monoclinic Sc₂AlInGa₂N₆ (space group #5) | SevenNet-l3i5 (machine-learned potential) | incompressibility: 182 GPa
L10 NiPt, (110) slab, film thickness 15.4 Å | GGA-PBE | E_vac − EF: 5.27 eV
Cd3HgTe4 (space group R3m), Bi substituting for Te (site 4 of 4), 1 in 16 | GGA-PBEsol | lattice parameter a: 4.586 Å | lattice parameter c: 45.36 Å | average distance from the dopant site to its 4 nearest neighbors: 2.823 Å | lattice volume change on a per-atom basis: 0.315 %
tetragonal Mg₂ZnO₃ (space group #139) | PBE0@PBE | calculated Eg: 5.04 eV
tetragonal NbWO₄ (space group #113) | GGA-PBEsol | average DOS within approximately ±0.4 eV of the Fermi level: 0.383 states/eV per atom
cubic ZnN₂O₆ (space group #205), Mg replacing Zn (MgZn), on 1 of 4 sublattice sites | HSE06@PBE | calculated largest spacing between adjacent energy levels near the Fermi level: 5.506 eV | calculated gap between the highest occupied and lowest unoccupied levels: 5.506 eV
trigonal GaAlNP (space group #156), (112̄0) slab, film thickness 3.5 Å | LDA (remark: doubtful: it includes the strain energy of another functional's geometry) | E_surf: 0.59 J/m^2
monoclinic ZrO₂ | r²SCAN | formation enthalpy: -3.75 eV atom⁻¹ [lab value: formation enthalpy = -261.5 kcal/mol (monoclinic, 298 K)]
Hf₃S₄Se₂, 2D sheet | HSE06@PBE | electron affinity χ: 4.62 eV
AuCuSn2 (space group P-3m1), (10-10) surface, 7.3 Å film | GGA-PBEsol | E_vac − EF: 4.25 eV
tetragonal CuAl₃ (space group #123), (110) slab, film thickness 7.9 Å | GGA-PBE (remark: doubtful: it includes the strain energy of another functional's geometry) | E_surf: 1.10 J/m^2
PtNiSi2 (space group P4mm), (110) surface, 6.9 Å film | GGA-PBEsol | average DOS within approximately ±0.2 eV of the Fermi level: 0.274 states/eV per atom
trigonal ordered InSe₀.₅S₀.₅ (space group #164), 2D sheet, 2L | PBE+D3(BJ) | electron affinity χ: 4.53 eV
rhombohedral ordered In₀.₇₅Al₀.₂₅As (space group #160), neutral In monovacancy (VIn) (site 3 of 3), 32-atom supercell | GGA-PBE | average outward relaxation of the first-neighbor shell around the defect: -0.310 Å | largest displacement magnitude among host-lattice atoms: 0.349 Å
beta-Sn₃N₄, (0001) slab, film thickness 3.4 Å | HSE | calculated min. direct gap: 2.465 eV [lab value: bulk Sn3N4 (Fd-3m): band gap = 1.6 eV (powder, soft X-ray absorption and emission spectroscopy)]
monoclinic Li₄GeSiS₆ (space group #8) | PBE+D3 | hole conductivity effective mass (directional harmonic mean): 1.872 m₀
cubic Pd (space group #225), neutral interstitial C (Cᵢ), 27-atom supercell | GGA-PBE (remark: doubtful) | average DOS within approximately ±0.4 eV of the Fermi level: 1.305 states/eV per atom
monoclinic ordered Si₂.₅Ge₀.₅N₄ (space group #9), O replacing N (ON) (site 8 of 8), on 1 of 16 sublattice sites | MACE-MPA-0 (machine-learned potential) | substitution energy E_sub: -1.64 eV
hexagonal CdPb (space group #187), (112̄0) slab, film thickness 8.5 Å | GGA-PBEsol | E_vac − EF: 3.76 eV
2H-AgCoO₂, (112̄0) slab, film thickness 7.2 Å | r²SCAN | ionization potential (IP): 4.73 eV
trigonal ordered Hg₀.₅Zn₀.₅Te (space group #156), (112̄0) slab, film thickness 9.0 Å | HSEsol | calculated Eg: 1.83 eV
hexagonal La2O3 (space group P-3m1) | HSE06@PBE | calculated Eg: 5.78 eV [lab value: band gap = 6.0 eV (approximate)]
rhombohedral InGaS₃ (space group #155), (101̄0) slab, film thickness 7.3 Å | GGA-PBEsol | average nearest-neighbour interatomic distance: 2.350 Å | film thickness measured between the outermost atomic centers: 7.857 Å | shortest interatomic distance: 2.227 Å
monoclinic Ti₃CN₂ (space group #12), (100) slab, film thickness 4.5 Å | r²SCAN | calculated Eg: 0.00 eV